At the DFT-HSE06 level, SiS2 in I-42d (at 6 GPa) shows a computed smallest direct gap of 3.423 eV and a hole mass (harmonic mean over directions) of 0.948 m_e. According to DFT-HSE06, ZrMo2O8 in P-3m1 (+1% uniaxial strain along [11-20]) (remark: doubtful: the cells may differ in a second way, such as a distortion that only some of them made, so their differences needn't come from the stated change) has a computed smallest direct gap of 4.477 eV. According to evGW0@r2SCAN, GaAl3BP5 in R3m (+0.5% biaxial strain parallel to (10-10)) has a computed smallest direct gap of 2.041 eV. At the HISS+SOC level, ScTaS4 in P2/m (+2.4% biaxial strain in (100), no Poisson relaxation) shows a computed smallest direct gap of 1.387 eV. According to DFT-HSE06, BaZn2O3 in Immm has a computed smallest direct gap of 3.720 eV. According to DFT-HSE06, Ag2HgSiS3Te in Cm (+2% biaxial strain parallel to (010)) has a computed smallest direct gap of 1.284 eV, an energy relative to the unstrained cell of 4.954 meV/atom and a mean in-plane stress, positive in tension of 1.679 GPa. At the PBE0 level, C6N6O3 in P21 (at 2 GPa) shows a computed smallest direct gap of 4.677 eV. According to DFT-r2SCAN, SrNiSO6 in P312 has a computed smallest direct gap of 1.545 eV. According to HSE06+D3, C12H12N2S2 in P-1 (at 3 GPa) has a computed smallest direct gap of 3.440 eV. According to r2SCAN+D3(BJ)-ATM, C2Br3N in P21/c (at 1.5 GPa) has a computed smallest direct gap of 3.449 eV. According to r2SCANh, LaInHgS3 in Cmcm has a computed smallest direct gap of 1.597 eV. According to PBE0, LiCd2InSe4 in I-42m (-1.5% biaxial strain parallel to (001)) has a computed smallest direct gap of 2.673 eV. According to DFT-HSE06, CaInAlSe4 in I-4 (-2% biaxial strain parallel to (100)) has a computed smallest direct gap of 3.366 eV, a hole mass (harmonic mean over directions) of 1.088 m_e, an energy relative to the unstrained cell of 2.957 meV/atom and a mean in-plane stress, positive in tension of -0.787 GPa. In the lab, unstrained Ga0.5In0.5P (alloy, F-43m) shows a band gap of 1.92 eV (298 K, totally disordered alloy, near 1:1 Ga:In). At the DFT-PBEsol level, CuAu-ordered InGaP2 in P-4m2 (+2.4% biaxial strain in the (001) plane) shows a computed smallest direct gap of 0.804 eV. At the HSEsol level, CoPSe in P21/c (at 12 GPa) shows a computed smallest direct gap of 1.513 eV. Experimentally, unstrained InSe (rhombohedral, R3m) has a smallest direct gap of 1.35 eV. According to HSE06+D3, gamma-InSe (uniaxially strained by -2% along [1-100]) has a computed smallest direct gap of 1.348 eV, an energy relative to the unstrained cell of 2.327 meV/atom and a uniaxial stress, positive in tension of -1.234 GPa. According to HSE06+D3(BJ), C6H15N3O7 in P21 (at 0.5 GPa) has a computed smallest direct gap of 5.465 eV. At the SCC-DFTB+LJ (tight binding) level, C34H44 in P-1 shows a computed smallest direct gap of 1.879 eV. At the sX-LDA level, Mo3S5Se in R3 shows a computed smallest direct gap of 0.921 eV. According to DFT (LDA), Pb3Zn2S5 in R3m has a computed smallest direct gap of 1.087 eV. At the HSE12s level, C17H10N5O8S4 in P-1 shows a computed smallest direct gap of 0.948 eV. At the DFT-HSE06 level, MgScNO in Pbcm (at 3 GPa) shows a computed smallest direct gap of 2.760 eV. According to DFT-HSE06, BaSrY2O5 in P-1 (+1.5% biaxial strain in the (001) plane, other dimensions held) has a computed smallest direct gap of 4.769 eV. According to HSE06+D3(BJ), SnHfS2Se2 in C2/m has a computed smallest direct gap of 1.288 eV. According to HSE06+D3, C18H4Br4N4S4 in P-1 (at 2 GPa) has a computed smallest direct gap of 1.993 eV. At the DFT (LDA) level, C10H15N3O8 in P1 shows a computed smallest direct gap of 4.205 eV. According to optPBE-vdW, C8H4N2Se2 in P21/c has a computed smallest direct gap of 2.798 eV. According to DFT-HSE06, Al5As4Bi in I-4 has a computed smallest direct gap of 2.229 eV, a shear modulus (Hill average) of 40.41 GPa, a Young's modulus (Hill average) of 101.4 GPa, an elastic constant C11 of 114.8 GPa, an elastic constant C12 of 41.72 GPa and an elastic constant C13 of 50.43 GPa. At the HSE06+D3 level, C13H16Ru in P212121 (at 8 GPa) shows a computed smallest direct gap of 4.253 eV. Measurements on unstrained BaMgF4 (Cmc21) find an optical gap of 9.5 eV (absorption onset from transmission and excitation spectra). At the SCAN0 level, BaMgF4 in Cmcm (uniaxially strained by +1% along [010]) shows a computed smallest direct gap of 10.40 eV. Measurements on unstrained ScNbO4 (monoclinic wolframite-type, P2/c) find a band gap of 4.8 eV (powder, UV-vis diffuse reflectance). At the DSH level, ScNbO4 in Cmmm (uniaxially strained by -0.8% along [100]) shows a computed smallest direct gap of 4.471 eV. According to PBE0, RbPaF6 in Cmme (at 2.5 GPa) has a computed smallest direct gap of 7.248 eV.